formula, space group, system, functional, remark, result, experiment
Mg3ZnO4, P-43m, at 8 GPa, r²SCAN, -, lattice constant a 4.475 Å; density 3.748 g/cm³; mean distance to the nearest neighbour 1.934 Å; shortest distance from Mg to its first shell of neighbours 1.931 Å; longest distance from Mg to its first shell of neighbours 1.931 Å; change in volume -5.198 %, -
ZnGaAlSe3Te, P1, -, r²SCAN, -, lattice constant a 5.686 Å; lattice constant b 5.711 Å; lattice constant c 6.802 Å; density 4.818 g/cm³; mean distance to the nearest neighbour 2.450 Å, -
barium copper cadmium sulfide (Ba2Cu2Cd2S5), "C2/m, No. 12", "ε_[001] = +1%, uniaxial", r²SCAN, -, lattice constant a 14.72 Å; lattice constant b 4.097 Å; lattice constant c 9.298 Å; density 5.103 g/cm³; mean distance to the nearest neighbour 2.527 Å; shortest distance from Cu to its first shell of neighbours 2.284 Å, -
LaLuNb2O8, Cm, -2% biaxial strain in the (001) plane, r²SCAN, -, lattice constant a 14.63 Å; lattice constant b 3.813 Å; lattice constant c 5.623 Å; density 6.649 g/cm³; mean distance to the nearest neighbour 1.985 Å; shortest distance from O to its first shell of neighbours 1.821 Å, -
silver oxide (Ag4O3), "I41/amd, No. 141", -, r²SCAN, -, lattice constant a 6.469 Å; lattice constant c 10.80 Å; density 7.045 g/cm³; mean distance to the nearest neighbour 2.085 Å, -
Cd4Mg2S3Se3, "P3m1, No. 156", under 4.5 GPa, r²SCAN, -, lattice constant a 4.108 Å; lattice constant c 20.05 Å; density 4.711 g/cm³; mean distance to the nearest neighbour 2.485 Å; shortest distance from Mg to its first shell of neighbours 2.397 Å; longest distance from Mg to its first shell of neighbours 2.516 Å, -
CsRbGeBr4, I4mm, -, HSE, -, lattice constant a 5.519 Å; lattice constant c 17.75 Å; density 3.750 g/cm³; mean distance to the nearest neighbour 2.995 Å; mean distance from Br to its nearest neighbour 2.794 Å, -
yuanjiangite (SnAu), -, biaxially strained by +1.2% in the (0001) plane, r²SCAN, -, lattice constant a 4.411 Å; lattice constant c 5.542 Å; density 11.23 g/cm³; mean distance to the nearest neighbour 2.835 Å; shortest distance from Au to its first shell of neighbours 2.771 Å; longest distance from Au to its first shell of neighbours 2.899 Å, "unstrained SnAu (NiAs type, P63/mmc): density 11.6 g/cm³; unstrained SnAu (hP4, P63/mmc): a = 4.322, c = 5.523 Å"
chalcopyrite GaCuSe2, "I-42d, No. 122", biaxially strained by +0.75% in the (110) plane, r²SCAN, -, lattice constant a 5.614 Å; lattice constant c 11.18 Å; density 5.489 g/cm³; mean distance to the nearest neighbour 2.419 Å; shortest distance from Se to its first shell of neighbours 2.413 Å; longest distance from Se to its first shell of neighbours 2.442 Å, "unstrained GaCuSe2 (I-42d): a = 5.614 Å; unstrained GaCuSe2 (chalcopyrite, I-42d): density 5.56 g/cm³"
intermetallic RuCoNiAl3, "P4mm, No. 99", biaxially strained by +1% in the (001) plane, r²SCAN, -, lattice constant a 2.958 Å; lattice constant c 8.450 Å; density 6.731 g/cm³; mean distance to the nearest neighbour 2.508 Å; shortest distance from Al to its first shell of neighbours 2.476 Å; longest distance from Al to its first shell of neighbours 2.958 Å, -
GaAlB2N4, R3m, -1% biaxial strain in the (0001) plane, r²SCAN, -, lattice constant a 2.839 Å; lattice constant c 28.39 Å; density 4.385 g/cm³; mean distance to the nearest neighbour 1.659 Å; shortest distance from Ga to its first shell of neighbours 1.852 Å; longest distance from Ga to its first shell of neighbours 1.934 Å, -
Mo3TiSe2Te6, "P3m1, No. 156", -, r2SCAN+rVV10, -, lattice constant a 3.528 Å; lattice constant c 27.65 Å; density 7.014 g/cm³; mean distance to the nearest neighbour 2.668 Å; shortest distance from Ti to its first shell of neighbours 2.529 Å; longest distance from Ti to its first shell of neighbours 2.782 Å, -
HgI, I4/mmm, -, HSE06+D3, doubtful: two programs disagree under rev-vdW-DF2, lattice constant a 5.049 Å, "a = 4.933, c = 11.633 Å (diffraction)"
Nb2TaS2Se4, "P3m1, No. 156", -, r2SCAN+rVV10, -, lattice constant a 3.448 Å; lattice constant c 18.58 Å; density 6.482 g/cm³; mean distance to the nearest neighbour 2.544 Å, -
Co2CaSi2N, "I4/mmm, No. 139", -, r²SCAN, -, lattice constant a 3.715 Å; lattice constant c 11.74 Å; density 4.676 g/cm³; mean distance to the nearest neighbour 2.040 Å, -
C54 Al2Ru, -, under 3 GPa, r²SCAN, -, lattice constant a 4.682 Å; lattice constant b 7.931 Å; lattice constant c 8.743 Å; density 6.343 g/cm³; mean distance to the nearest neighbour 2.558 Å; mean distance from the Al site to its 10 nearest neighbours 2.633 Å, "Al2Ru (orthorhombic TiSi2 type, Fddd): a = 8.011, b = 4.716, c = 8.788 Å (ceramic, powder XRD, on the paper's own axes); Al2Ru (Fddd) at ambient pressure: density 6.206 g/cm³ (X-ray)"
magnesium mercury oxide (Mg2HgO3), "C2/m, No. 12", -, HSE, -, lattice constant a 3.116 Å; lattice constant c 25.28 Å; density 6.963 g/cm³; mean distance to the nearest neighbour 2.036 Å; mean distance from Mg to its 6 nearest neighbours 2.123 Å, -
indium sulfide (In2S3), "R-3c, No. 167", biaxially strained by -3% in the (11-20) plane, HSE, -, lattice constant a 6.492 Å; lattice constant c 17.14 Å; density 5.042 g/cm³; mean distance to the nearest neighbour 2.518 Å; shortest distance from S to its first shell of neighbours 2.508 Å; longest distance from S to its first shell of neighbours 2.747 Å, "unstrained In2S3 (R-3c): a = 6.561, c = 17.57 Å (diffraction); unstrained In2S3 (β, I41/amd): density 4.61 g/cm³"
TiO, P-62m, -, r²SCAN, -, lattice constant a 4.981 Å; lattice constant c 2.865 Å; density 5.169 g/cm³; mean distance to the nearest neighbour 2.008 Å, "a = 4.994, c = 2.877 Å (single crystal, X-ray diffraction); TiO (phase not stated): density 4.888 g/cm³ (298 K)"
vacancy-ordered double perovskite TiCs2Br6, -, -, HSE, -, lattice constant a 10.96 Å; density 4.003 g/cm³; mean distance to the nearest neighbour 2.814 Å, a = 10.68 Å
intermetallic V2Ni, "Fmmm, No. 69", -, r²SCAN, doubtful, lattice constant a 3.238 Å, -
palmierite-type Ba3P2O8, -, -, r²SCAN, -, lattice constant a 5.613 Å; lattice constant c 21.06 Å; density 5.218 g/cm³; mean distance to the nearest neighbour 1.808 Å; shortest distance from P to its first shell of neighbours 1.537 Å; longest distance from P to its first shell of neighbours 1.552 Å, "a = 5.589, c = 20.961 Å (diffraction), density 5.25 g/cm³"
FePtPdCu, F222, -, r²SCAN, -, lattice constant a 5.587 Å; lattice constant b 5.589 Å; lattice constant c 6.960 Å; density 12.86 g/cm³; mean distance to the nearest neighbour 2.633 Å; mean distance from Fe to its 12 nearest neighbours 2.687 Å, -
Ti3GaB, Pm-3m, -, r²SCAN, -, lattice constant a 4.233 Å; density 4.906 g/cm³; mean distance to the nearest neighbour 2.292 Å; mean distance from B to its 6 nearest neighbours 2.117 Å, -
indium aluminum phosphide (InAl2P3), "Imm2, No. 44", biaxially strained by +1.2% in the (001) plane, GGA-PBEsol, -, lattice constant a 4.003 Å; lattice constant b 12.01 Å; lattice constant c 5.526 Å; density 3.273 g/cm³; mean distance to the nearest neighbour 2.397 Å; shortest distance from In to its first shell of neighbours 2.526 Å, -
Mo2Ti2S5Te3, "P3m1, No. 156", "ε_[1-100] = +0.75%, uniaxial", r2SCAN+D3(BJ), -, lattice constant a 3.387 Å; density 5.408 g/cm³; mean distance to the nearest neighbour 2.495 Å; shortest distance from Mo to its first shell of neighbours 2.427 Å; longest distance from Mo to its first shell of neighbours 2.716 Å; mean transverse strain -0.255 %, -
Au2K2RbCsSb2, "Pm, No. 6", biaxially strained by -0.5% in the (001) plane, r²SCAN, -, lattice constant a 6.532 Å; lattice constant b 6.880 Å; lattice constant c 7.009 Å; density 5.198 g/cm³; mean distance to the nearest neighbour 3.123 Å; shortest distance from Au to its first shell of neighbours 2.658 Å, -
Sc2O2Se, P-3m1, -, r²SCAN, -, lattice constant a 3.580 Å; lattice constant c 6.451 Å; density 4.660 g/cm³; mean distance to the nearest neighbour 2.264 Å, -
intermetallic MgLaZn, "P-62m, No. 189", -, GGA-PBEsol, -, lattice constant a 7.351 Å; lattice constant c 4.659 Å; density 5.224 g/cm³; mean distance to the nearest neighbour 2.946 Å, -
sodium lithium antimonide (NaLi2Sb), "Fm-3m, No. 225", -, r²SCAN, -, lattice constant a 6.802 Å; density 3.348 g/cm³; mean distance to the nearest neighbour 2.945 Å, -
titanium nitride (Ti3N), "P6322, No. 182", -, r²SCAN, -, lattice constant a 5.136 Å; lattice constant c 4.825 Å; density 4.749 g/cm³; mean distance to the nearest neighbour 2.067 Å, -
intermetallic VW, "Pm-3m, No. 221", -, r²SCAN, -, lattice constant a 3.065 Å; density 13.54 g/cm³; mean distance to the nearest neighbour 2.655 Å; mean distance from W to its 8 nearest neighbours 2.655 Å, -